{"formula": "LaZr2Ir2", "sg": "I4/mmm", "case": "at 3 GPa", "xc": "HSE06 hybrid DFT", "lowest optical phonon frequency at Γ (imaginary shown as negative) [cm⁻¹]": 79.57}
{"formula": "silver silicide Ag4Si", "sg": "I-42m", "xc": "r2SCAN meta-GGA", "calculated energy band gap [eV]": 0.00}
{"formula": "ordered Sc0.6Ga0.4N", "sg": "C2/m", "xc": "r2SCAN-L", "calculated energy band gap [eV]": 1.27}
{"formula": "TaNb3As2P2", "sg": "Cm", "xc": "N12", "calculated energy band gap [eV]": 0.00}
{"formula": "GaAl3SbAs3", "sg": "Pmm2", "xc": "HSE06 hybrid DFT", "calculated energy band gap [eV]": 1.39}
{"formula": "TiWGeSi3", "sg": "P4mm", "xc": "DFT (PBEsol)", "bulk elastic modulus [GPa]": 178}
{"formula": "intermetallic PdAuSn4", "sg": "P4/mmm", "xc": "r2SCAN meta-GGA", "length of lattice vector a [Å]": 4.689, "c [Å]": 6.542, "theoretical density [g/cc]": 8.983, "mean nearest-neighbour (NN) spacing [Å]": 2.839}
{"formula": "Na3UO4", "sg": "I4/mmm", "xc": "MACE-MPA-0 (machine-learned potential)", "lowest optical phonon frequency at Γ (imaginary shown as negative) [cm⁻¹]": -46.93}
{"formula": "intermetallic LiZrPtIn", "sg": "F-43m", "xc": "DD-PBE0", "calculated energy band gap [eV]": 1.30}
{"formula": "Ce3GaN", "sg": "Pm-3m", "xc": "DFT (PBEsol)", "lowest optical phonon frequency at Γ (imaginary shown as negative) [cm⁻¹]": 82.77}
{"formula": "L10 AuCu", "case": "+2% [100] uniaxial strain", "observed": "unstrained AuCu (P4/mmm): volume = 14.39 Å³/atom (diffraction)", "xc": "DFT (PBEsol)", "atomic volume [Å3/atom]": 14.2}
{"formula": "Ba4RhAsBrCl", "sg": "P2/m", "case": "+1% uniaxial strain along [010]", "xc": "mTASK", "calculated energy band gap [eV]": 1.91}